Computed values

HSE run on Sr₂SnSe₄ [Ama2, no. 40] finished: calculated lowest direct bandgap = 2.90 eV, bandgap calculated with spin–orbit coupling (SOC) = 2.77 eV, calculated smallest direct gap including spin–orbit coupling (SOC) = 2.77 eV
HSE run on MgZn2S3 [Cmc21] finished: calculated lowest direct bandgap = 3.83 eV, bandgap calculated with spin–orbit coupling (SOC) = 3.81 eV
HSE run on KCu₂MoBr₈ [P1̄, no. 2] finished: calculated lowest direct bandgap = 1.32 eV
HSE run on β-Ag₃VO₄ finished: calculated lowest direct bandgap = 2.36 eV, bandgap calculated with spin–orbit coupling (SOC) = 1.99 eV
HSE run on NaCuTiSeS₂ [Cmcm, no. 63] finished: calculated lowest direct bandgap = 0.18 eV, bandgap calculated with spin–orbit coupling (SOC) = 0.15 eV, calculated smallest direct gap including spin–orbit coupling (SOC) = 0.15 eV
HSE run on Sr₂CrPuO₆ [P1̄, no. 2] finished: calculated lowest direct bandgap = 2.52 eV
HSE run on K₂PbCl₄ [Pbam, no. 55] finished: calculated lowest direct bandgap = 4.72 eV, bandgap calculated with spin–orbit coupling (SOC) = 3.77 eV, calculated smallest direct gap including spin–orbit coupling (SOC) = 4.15 eV
r2SCAN+U run on Fe₄O₃F₅ [Cmcm, no. 63] finished: calculated lowest direct bandgap = 1.09 eV
HSE run on La₂Hf₂O₇ [P2₁, no. 4] finished: calculated lowest direct bandgap = 5.88 eV, bandgap calculated with spin–orbit coupling (SOC) = 5.86 eV, calculated smallest direct gap including spin–orbit coupling (SOC) = 5.86 eV [observed: La2Hf2O7 (amorphous): optical gap = 5.45 eV (film, indirect, annealed at 900 C, transmittance Tauc plot)]
HSE run on C₇H₄FO₅PZn₂ [P2₁/c, no. 14] finished: calculated lowest direct bandgap = 4.67 eV, bandgap calculated with spin–orbit coupling (SOC) = 4.67 eV
HSE run on ordered Rb₀.₅Na₀.₅SH [I4/m, no. 87] finished: calculated lowest direct bandgap = 4.52 eV, bandgap calculated with spin–orbit coupling (SOC) = 4.44 eV
HSE run on Rb₂CeCu₃F₁₂ [Cm, no. 8] finished: calculated lowest direct bandgap = 3.18 eV
HSE run on CsNa2Cl3·2H2O [C2/c] finished: calculated lowest direct bandgap = 6.30 eV, bandgap calculated with spin–orbit coupling (SOC) = 6.29 eV
HSE run on BaBi(SeO₃)₂Cl [Cmc2₁, no. 36] finished: calculated lowest direct bandgap = 5.14 eV, bandgap calculated with spin–orbit coupling (SOC) = 4.21 eV, calculated smallest direct gap including spin–orbit coupling (SOC) = 4.24 eV
HSE run on CdGaCrO4 [Imma] finished: calculated lowest direct bandgap = 3.49 eV
r2SCAN+rVV10 run on Fr₄RhO₄ [C2/m, no. 12] finished: calculated lowest direct bandgap = 1.19 eV, bandgap calculated with spin–orbit coupling (SOC) = 1.12 eV
HSE run on double perovskite NiMnSc₂O₆ finished: calculated lowest direct bandgap = 3.38 eV
HSE run on CeOF [P4/nmm, no. 129] finished: calculated lowest direct bandgap = 3.91 eV
HSE run on Ti₅Te₆Se₂ [C2/m, no. 12] finished: calculated lowest direct bandgap = 0.09 eV
HSE run on C₁₅H₁₅N₅O₃Zn [P1̄, no. 2] finished: calculated lowest direct bandgap = 3.46 eV, bandgap calculated with spin–orbit coupling (SOC) = 3.42 eV
r2SCAN+rVV10 run on Rb3Pr3ZrS8 [R-3m] (remark: 4f levels left out) finished: calculated lowest direct bandgap = 2.13 eV
HSE run on CrTi₃S₆ [R3̄, no. 148] finished: calculated lowest direct bandgap = 0.39 eV
HSE run on ordered BaZr₀.₂₅Ti₀.₇₅O₃ [R3̄m, no. 166] finished: calculated lowest direct bandgap = 3.64 eV, bandgap calculated with spin–orbit coupling (SOC) = 3.64 eV
HSE run on C24H20Mn3N10O10 [P-1] finished: calculated lowest direct bandgap = 2.97 eV
HSE run on Pb(BF4)Br [C2/m] finished: calculated lowest direct bandgap = 4.97 eV, bandgap calculated with spin–orbit coupling (SOC) = 4.16 eV, calculated smallest direct gap including spin–orbit coupling (SOC) = 4.32 eV
r2SCAN+rVV10 run on C₁₅H₁₇ClO [P2₁, no. 4] finished: calculated lowest direct bandgap = 2.94 eV
HSE run on Pu₃Br₇F [Cm, no. 8] finished: calculated lowest direct bandgap = 0.20 eV
GW (G₀W₀@r2SCAN) run on ordered ZnTe₀.₅Se₀.₅ [P4̄m2, no. 115] finished: calculated lowest direct bandgap = 2.29 eV, quasiparticle weight at the valence band maximum = 0.78, CBM quasiparticle weight Z = 0.80, bandgap calculated with spin–orbit coupling (SOC) = 2.06 eV, calculated smallest direct gap including spin–orbit coupling (SOC) = 2.06 eV [observed: ZnTe0.5Se0.5 (alloy, F-43m): band gap = 2.3 eV, band gap = 2.12 eV]
r²SCAN run on GeO [P2₁2₁2₁, no. 19] finished: calculated lowest direct bandgap = 1.24 eV
HSE run on Sr₂YNbO₆ [Pn3̄, no. 201] finished: calculated lowest direct bandgap = 4.77 eV, bandgap calculated with spin–orbit coupling (SOC) = 4.74 eV [observed: Sr2YNbO6 (P21/c): band gap = 3.9 eV (powder, diffuse reflectance)]
HSE run on C₁₈H₁₀FeN₆Ni [Pnnm, no. 58] finished: calculated lowest direct bandgap = 3.38 eV, bandgap calculated with spin–orbit coupling (SOC) = 3.28 eV
r2SCAN+rVV10 run on Cs₂HgNbBr₆ [R3̄m, no. 166] finished: calculated lowest direct bandgap = 0.26 eV, bandgap calculated with spin–orbit coupling (SOC) = 0.26 eV